DFT results

Within rVV10, Fe2Ni9Sn in P4/mmm is found to have a computed band gap Eg of 0.00 eV.
ordered CsHgBrI1.5Cl0.5 in Pm was studied in evGW0@r²SCAN, where its computed band gap Eg equals 4.24 eV.
Within r²SCAN, potassium hexafluorobromate (KBrF6) in R-3m is found to have a computed band gap Eg of 4.00 eV.
Within r²SCAN, SrCaPd2O6 in Amm2 is found to have a computed band gap Eg of 0.89 eV.
Ti2W7 in P-3m1 (on the lattice of Hf2W7) was studied in optPBE-vdW, where its computed band gap Eg equals 0.00 eV.
Within PBEsol+DMFT, Cs2KCrBrCl5 in I4mm is found to have a computed band gap Eg of 2.04 eV.
NiTa2Cl12 in P-1 (-3.6% strain applied along the [100] axis) was studied in evGW0@r²SCAN, where its computed band gap Eg equals 4.57 eV.
Ta2Sn2S7Se in P3m1 was studied in HSE, where its computed band gap Eg equals 0.00 eV.
Within HSE, WSn4C5 in P3m1 is found to have a computed band gap Eg of 0.00 eV.
Within r²SCAN, ordered Cd0.6Zn0.4Te0.8Se0.2 in Cm (external pressure of 1.5 GPa) is found to have a computed band gap Eg of 1.24 eV.
Hf5Al4 in P63/mcm was studied in DFT-LDA, where its computed band gap Eg equals 0.00 eV.
Within GGA-PBEsol, In2Ga4PSb5 in Cm (lattice parameters set to In2Al4PSb5 values) is found to have a computed band gap Eg of 0.00 eV.
α-mercury sulfide was studied in TASK, where its computed band gap Eg equals 2.23 eV. As measured, it has a band gap of 2.0 eV (α (cinnabar, hexagonal)).
Within HSE, MgIr2Pb2 in Pmmn is found to have a computed band gap Eg of 0.00 eV.
manganese aluminum boride MAB phase (+2.4% isotropic strain within the (001) plane) was studied in HSE, where its computed band gap Eg equals 0.00 eV. In the lab, unstrained Mn2AlB2 (Cmmm) shows a band gap of 0 eV (metallic, no gap).
Mg5Be2Se3Te4 in R3m was studied in HSE, where its computed band gap Eg equals 2.55 eV.
Within GGA-PBEsol, Mo3Ir2NiSi3 in P3m1 is found to have a computed band gap Eg of 0.00 eV.
NbPd2 in Immm was studied in DFT-LDA, where its computed band gap Eg equals 0.00 eV.
Within BLYP, Co3AlS4 in I-42m is found to have a computed band gap Eg of 0.00 eV.
Sn6H16O4P2 in P-1 was studied in DFT-LDA, where its computed band gap Eg equals 1.88 eV.
Within r²SCAN, Pt5Si3 in Pbam is found to have a computed band gap Eg of 0.00 eV.
Within optB86b-vdW, ZrTaSnSe6 in Cm is found to have a computed band gap Eg of 0.00 eV.
LiSn2Cl5 in P1 was studied in HSE, where its computed band gap Eg equals 3.27 eV.
PbCdSn2TeSe3 in Fmmm was studied in GGA-PBEsol, where its computed band gap Eg equals 0.00 eV.